Computed values

Compound & Space group & System & Method & Remark & Result & measured \\
\hline
PbSn4Te5 & C2/m & neutral Sn vacancy (site 1 of 2), 30-atom cell, from the pure elements & r²SCAN & - & formation energy 0.6 eV & - \\
Fe-Co-Pt-Ni compound Fe4Co3PtNi2 & Amm2, no. 38 & (010) slab, film 7.2 angstroms in thickness & GGA-PBEsol & - & average DOS within approximately ±0.2 eV of the Fermi level 1.101 states/eV per atom; spin polarization around the Fermi energy -61.19 %; max. atomic spin moment ms 2.976 Bohr magnetons & - \\
In4Ga2P5As & Pm, no. 6 & Va_Ga^{×} (next to 4 P), pure-element reservoirs, 24-atom supercell & r²SCAN & - & formation energy 4.7 eV & - \\
Ti-Pt-Cu-Al compound Ti2PtCuAl2 & P-6m2, no. 187 & - & EAM (force field) & - & compression modulus 94 GPa & - \\
(001)-oriented Ca2LaSbO6 surface & P2_1/c, no. 14 & film 4.1 angstroms in thickness & HISS+SOC & - & calculated minimum vertical band gap 3.874 eV & - \\
MgTiZn2 & Fm-3m & (110) surface, 6.7 Å film & HSE06 & - & E_vac − EF 4.4 eV & - \\
lanthanum palladium gallium germanide (LaPd2GaGe) & P4/nmm, no. 129 & - & PET-OMat-S (machine-learned potential) & - & G_Hill 22.07 GPa; E_Hill 61.71 GPa; second-order elastic constant C11 139.7 GPa; second-order elastic constant C12 63.41 GPa; second-order elastic constant C13 95.74 GPa; second-order elastic constant C33 119.0 GPa & - \\
EuFe4Sb12 & Im-3 & neutral Fe interstitial, 34-atom cell, from the pure elements & PET-OMat-S (machine-learned potential) & not the ground state & formation energy 1.0 eV & - \\
Ba-Pt-Pd-In compound BaPtPdIn2 & P4/nmm, no. 129 & Va_Pd^{×}, 30-atom supercell & r²SCAN & - & avg. 1NN radial relaxation around the defect (+ outward, − inward) -0.113 Å; largest host-atom relaxation distance 0.124 Å & - \\
Cu3AsS3Se & Cm & Cd substituting for Cu (site 1 of 2), 1 in 12 & HSE12s & - & average DOS within approximately ±0.4 eV of the Fermi level 0.121 states/eV per atom & - \\
Ba-Cu-Zn compound Ba4CuZn & P4/mmm, no. 123 & (101) slab, film 11.5 angstroms in thickness & HSE06 & - & E_vac − EF 2.4 eV & - \\
Sb4STe5 & - & As_Te (site 3 of 3) in a sheet, sublattice concentration 1/10 & HISS & - & E_vac − EF 5.0 eV & - \\
monoclinic Cu2GeS3 & - & - & HSE12s & - & calculated electronic band gap 1.7 eV & band gap 1.59 eV (exciton photoluminescence) \\
Co-Ag-Cu compound Co2AgCu & R3m, no. 160 & - & PET-OMat-S (machine-learned potential) & - & lowest ω_opt(Γ) (< 0 if imaginary) 60.16 cm^-1 & - \\
Zr-Ni-Au-Al compound Zr2NiAu3Al2 & P3m1, no. 156 & - & LDA & doubtful: it includes the strain energy of another functional's geometry & formation energy from the elements -0.6 eV atom⁻¹ & - \\
Hf2GaN & R-3m & Pb substituting for Hf, 1 in 14 & MS-B86bl & doubtful: it includes the strain energy of another functional's geometry & substitution energy E_sub 3.2 eV & - \\